First-principles data

* Sb2Se2Te (R-3m): SCAN+rVV10 computed maximum gap around the Fermi energy 0.387 eV, computed gap between the highest occupied and lowest unoccupied levels 0.387 eV
* (110)-oriented Nb₃Au surface (P4/mmm), 4.8 Å film: HISS computed band gap 0.0 eV; vs expt.: bulk Nb3Au (A15, Pm-3n): band gap 0 eV (a metal, no gap)
* CaMnAsH (P4/nmm): LDA electronic density of states near the Fermi level (within about 0.2 eV) 0.401 states/eV per atom, spin polarization ratio near the Fermi energy -24.19 %, maximum site-projected spin moment 2.001 μ_B
* CsPbBr₃ (Cmcm): PBEsol K0 17 GPa; vs expt.: CsPbBr3 (orthorhombic perovskite, Pnma): bulk modulus 17.5 GPa (300 K, high-pressure synchrotron powder XRD)
* ordered In₀.₂₅Ga₀.₇₅Se (P2/m), nanosheet, 2 layers: r2SCAN+D4 EA 3.9 eV
* (001)-oriented Sc₂IrO₆ surface (P4₂/mnm), 18.7 Å film: HSE06 electronic density of states near the Fermi level (within about 0.2 eV) 0.289 states/eV per atom
* Hf₃Ti₇Ga₃Sb₃ (P6̄2m), neutral vacant Sb site, 32-atom cell, from the pure elements: PBEsol E_f 3.9 eV
* SrMoO₄ (P2₁/c), substitutional Ta impurity at the Mo site, 1 in 4: HSE06 computed maximum gap around the Fermi energy 2.775 eV, computed gap between the highest occupied and lowest unoccupied levels 2.527 eV, net magnetic moment of the simulation cell (spin only) 1 μ_B, maximum site-projected spin moment 0.797 μ_B
* Sc₂O (I4₁/amd): r2SCAN electronic density of states near the Fermi level (within about 0.2 eV) 0.575 states/eV per atom
* BiSbOS₂ (Cmc2₁): r2SCAN density ρ 6.114 g/cm3, average nearest-neighbor distance 2.386 Å, a-axis lattice constant 3.819 Å, cell length b 16.52 Å, lattice parameter c 7.075 Å, nearest-neighbor distance averaged over Bi atoms 2.334 Å
* pyrite-type SiN₂, substitutional Ni impurity at the N site, 1 in 32: PBEsol net magnetic moment of the simulation cell (spin only) 1 μ_B, maximum site-projected spin moment 0.321 μ_B
* (112̄0)-oriented Ir₃RhCo₄ surface (R3m), 6.6 Å film: PBEsol total magnetic moment per atom 0.9 μB per atom
* ordered SnS₁.₅Te₀.₅ (Pmc2₁), nanosheet, 2 layers: rVV10 cleaving energy 0.4 J/m²
* Zr2VS4Te2 (Cm), neutral Li interstitial, 27-atom cell, from the pure elements: rVV10 E_f -2.2 eV
* Hf₃Nb₃TiC₇ (Cm), neutral Nb on the Hf site (site 3 of 3), 42-atom cell, from the pure elements: HSE06 (remark: doubtful: it includes the strain energy of another functional's geometry) E_f 0.8 eV
* (100)-oriented La₃Ni₇Cu₂ surface (C2/m), 12.3 Å film: HISS computed band gap 0.0 eV